First-principles data

Within GFN1-xTB (tight binding), GaAl2PAs2 (No. 156) (+2.4% biaxial (0001) strain at constant perpendicular cell length) is found to have an energy relative to the unstrained cell of 11.38 meV/atom and a mean in-plane stress, positive in tension of 3.265 GPa. Within TASK, Hg5S2Se3 (No. 160) is found to have a calculated band gap of 0.0 eV. In experiments on LaCuSe2 (P21/c), the volume is 23.06 Å³/atom (diffraction). Within MS0, LaCuSe2 (No. 51) is found to have a volume of 28 Å³ per atom. Within r²SCAN+D3(BJ)-ATM, tetragonal double perovskite Sr2CdWO6 (pressurized to 6 GPa) is found to have a calculated band gap of 3.5 eV. Within SCAN+rVV10, Hf2TiSSe5 (No. 8) (pressurized to 1.5 GPa) is found to have a calculated band gap of 0.2 eV. Sc3Zn2Ge (No. 164) was studied in PBEsol, where its energy of formation equals -0.6 eV per atom. Within HSE06, GaSb2O4Br (No. 123) (constrained to the InSb2O4Br lattice) is found to have a mean distance to the nearest neighbour of 2.321 Å and a mean distance from the Ga site to its 8 nearest neighbours of 2.239 Å. Within optB88-vdW, TiMoN (No. 129) (constrained to the HfMoN lattice) is found to have a calculated band gap of 0.0 eV. Hf2GaSi3 (No. 166) was studied in v2-sregTM, where its calculated band gap equals 0.0 eV. Within r2SCAN, TiTa3Si2 (No. 42) is found to have a density of states within about 0.2 eV of the Fermi level of 0.575 states/eV per atom and a resistivity times mean free path, ρλ (mean over directions) of 14.18 10⁻¹⁶ Ω m². KRbLi2Cd2O4 (No. 8) was studied in DD-RSH-CAM+SOC, where its calculated band gap equals 4.1 eV. Within r²SCAN+D3(BJ)-ATM, BaCu2TiS3Se (No. 1) is found to have an energy of formation of -1.3 eV per atom. Ba8Ni3Pt (R-3m) was studied in r2SCAN, where its energy of formation equals -0.1 eV per atom. Within PBEsol, Ag3PtCu2Al2 (No. 69) is found to have a transverse speed of sound in a polycrystal of 1.931 km/s and an elastic Debye temperature of 266.3 K. Within r²SCAN+D3(BJ), Mg2SnO4 (magnesium orthostannate) (No. 36) (pressurized to 5 GPa) is found to have a lowest optical phonon at the zone centre (negative if imaginary) of -34.18 cm⁻¹, a mean electronic relative permittivity of 3.484 and a long-wavelength refractive index (mean over directions) of 1.867. CoPt2Al4 (R-3m) (+2.4% biaxial strain in the (0001) plane) was studied in HSE06, where its calculated band gap equals 0.0 eV.